Computed values

Q: What does GGA-PBEsol give for LuHfN2 in I41/amd?
A: The bulk modulus B_0 is 238 GPa.

Q: What does r2SCAN meta-GGA give for OsB2 in No. 194?
A: The volumetric mass density is 12.97 g/cc, the energy above the convex hull of competing phases is 13 meV atom⁻¹, the E_coh per atom is 7.01 eV per atom and the density of states at the Fermi energy is 0.31 per eV per atom.
As measured, OsB2 (orthorhombic, Pmmn) has a density of 12.83 g/cm³ (theoretical density from lattice).

Q: What does r2SCAN, quasi-harmonic to first order give for Au3Lu3Sb4 in No. 220?
A: The mean linear thermal expansion coefficient at 300 K from r2SCAN is 14.1 10⁻⁶/K, the average linear thermal expansion coefficient from 300 to 1000 K calculated with r2SCAN is 14.3 10⁻⁶/K, the average Grüneisen parameter at 300 K (r2SCAN) is 2.19 and the constant-volume thermal pressure coefficient at 300 K from the r2SCAN functional is 3.76 MPa/K.

Task: estimate the r2SCAN meta-GGA result for Si3B4O12 in No. 220.
Answer: E_form -2.74 eV per atom

Task: estimate the r2SCAN+rVV10 result for the (10-15) face of WSeS in No. 187 (remark: may be polar).
Answer: specific surface energy 1.15 J/m^2

Task: estimate the r2SCAN meta-GGA result for the (112) face of V3N in No. 20.
Answer: specific surface energy 3.02 J/m^2

Task: estimate the HSE06 hybrid DFT result for MgSiTeO6 in No. 102.
Answer: average volume per atom 9.6 A^3/atom

Task: estimate the r2SCAN meta-GGA result for TiThO4 in No. 88 (remark: without LO-TO splitting).
Answer: top zone-centre optical mode 756 1/cm

Task: estimate the r2SCAN meta-GGA result for Mo3Bi2 in I4/mmm.
Answer: E_form 0.24 eV per atom

Task: estimate the phonons at Γ and the response to a field (r2SCAN) result for SnCd2GeP4 in No. 82.
Answer: static dielectric constant used in AMSET 13.4 and effective energy of the polar optical phonons 37 meV

Q: What does r2SCAN meta-GGA give for Mo6In2Se7 in No. 146?
A: The average volume per atom is 21.3 A^3/atom.

Q: What does r2SCAN+U give for NiMg15O16 in No. 123?
A: The largest atom-resolved magnetic moment is 1.66 μB and the min(E_non-FM) − E_FM is -94 meV per magnetic atom.

Task: estimate the r2SCAN meta-GGA result for CoYB4 in No. 55.
Answer: volumetric mass density 5.56 g/cc, energy above the convex hull of competing phases -14 meV atom⁻¹, E_coh per atom 6.20 eV per atom and density of states at the Fermi energy 0.06 per eV per atom

Task: estimate the r2SCAN meta-GGA result for YTe2Se in Cmcm.
Answer: electron-phonon resistivity at 300 K 19.5 μΩ cm

Task: estimate the r2SCAN meta-GGA result for Al2Cu in No. 123.
Answer: phonon-limited resistivity at 300 K along the most conductive direction (r2SCAN, with any spin-orbit correction) 4.70 μΩ cm

Task: estimate the r2SCAN meta-GGA result for ZnSrO2 in No. 119.
Answer: volumetric mass density 5.82 g/cc, energy above the convex hull of competing phases 173 meV atom⁻¹ and E_coh per atom 4.39 eV per atom

Task: estimate the AMSET (on r2SCAN's bands) result for tetragonal YOF in P4/nmm.
Answer: electron mobility (μ_e) in the PD 19.2 cm²/(V s) and hole mobility in the photodiode 4.6 cm²/(V s)

Q: What does r2SCAN meta-GGA give for the (010) surface of CaGe2O5 in Pbam?
A: The specific surface energy is 1.40 J/m^2.

Q: What does DFT-LDA give for the (310) face of antiperovskite TlTi3N?
A: The electron work function is 3.84 eV.

Task: estimate the Boltzmann equation in r2SCAN result for zinc-blende GaSb (temperature: 300).
Answer: Tr(κ_L)/3 at 300 K from DFT (r2SCAN) and the Boltzmann transport equation 37.89 W/m·K, lowest directional κ_L at 300 K (r2SCAN, phonon BTE) 37.89 W/m·K, max-to-min anisotropy ratio of the phonon thermal conductivity at 300 K from r²SCAN BTE calculations 1.00, mean relative spectral width of the phonon modes at 300 K from Boltzmann transport theory at the r²SCAN level 0.49 % and relative coherence contribution to the lattice thermal conductivity at 300 K (BTE, r2SCAN) 0.44 %
Experimentally, it has a thermal conductivity of 40 W/(m K) (300 K).

Task: estimate the r2SCAN meta-GGA result for Sc6Ag5 in Immm.
Answer: modulus of rigidity 28 GPa and Young modulus 74 GPa

Task: estimate the r2SCAN meta-GGA result for Al3Ca3SrSi5 in No. 187.
Answer: volumetric mass density 2.65 g/cc, energy above the convex hull of competing phases 51 meV atom⁻¹, E_coh per atom 3.93 eV per atom and density of states at the Fermi energy 0.34 per eV per atom

Q: What does r2SCAN+rVV10 give for BeGeAs2 in No. 122 (temperature: 300, grain: 20)?
A: The largest principal value of the r2SCAN BTE lattice thermal conductivity tensor at 300 K is 47.55 W/m·K, the directionally averaged lattice thermal conductivity κ_l at 300 K for a monoisotopic composition (Peierls–Boltzmann equation, r2SCAN) is 49.63 W/m·K, the four-phonon (4ph) share of scattering among the phonons responsible for heat transport at 300 K from the Peierls–Boltzmann equation in r2SCAN is 6.2 %, the thermal-conductivity-weighted median phonon mean free path at 300 K from r2SCAN BTE calculations is 378.6 nm, the lattice thermal conductivity along the a axis at 300 K from the Boltzmann transport equation with r2SCAN is 47.55 W/m·K and the κ_lat,b (300 K, BTE, r2SCAN) is 47.55 W/m·K.

Q: What does r2SCAN meta-GGA give for ScGe in No. 62 (spin-orbit: if heavy)?
A: The Allen-Dynes logarithmic average frequency ω_ln (r2SCAN, any SOC correction included) is 21.2 meV and the product λ⟨ω²⟩ of EPC constant and mean square phonon frequency in r2SCAN, with any SOC correction is 134 meV².

Q: What does r2SCAN+U give for TaCu5O6 in No. 2?
A: The E_form is -1.37 eV per atom.

Task: estimate the r2SCAN+rVV10 result for Ga2Te5 in No. 58.
Answer: E_form -0.28 eV per atom

Q: What does r2SCAN+DMFT at 600 K give for Ru2TiO6 in No. 18 (double counting: following, bands: r2scan, kelvin: 600) (remark: with mostly assumed scattering)?
A: The electronic contribution to the thermal conductivity of the paramagnetic phase at 600 K (DMFT) is 5.3 W/m·K.

Task: estimate the HSE06+D3 result for chalcopyrite BeSnAs2 in I-42d.
Answer: magnetization M 0.00 μB per atom

Task: estimate the r2SCAN+rVV10 result for AlGe8Sb in No. 31.
Answer: inverse effective permittivity 1/ε(∞) − 1/ε(0) for cooling by polar phonon emission 0.0009

Q: What does r2SCAN meta-GGA give for Cu2YGdO4 in No. 166?
A: The E_form is -2.54 eV per atom.

Q: What does r2SCAN+rVV10 give for BiS2 in No. 12?
A: The volumetric mass density is 6.29 g/cc, the energy above the convex hull of competing phases is 11 meV atom⁻¹ and the E_coh per atom is 3.27 eV per atom.

Task: estimate the r2SCAN meta-GGA result for TaCu2AgTeSe3 in No. 8.
Answer: theoretical minimum direct band gap 2.09 eV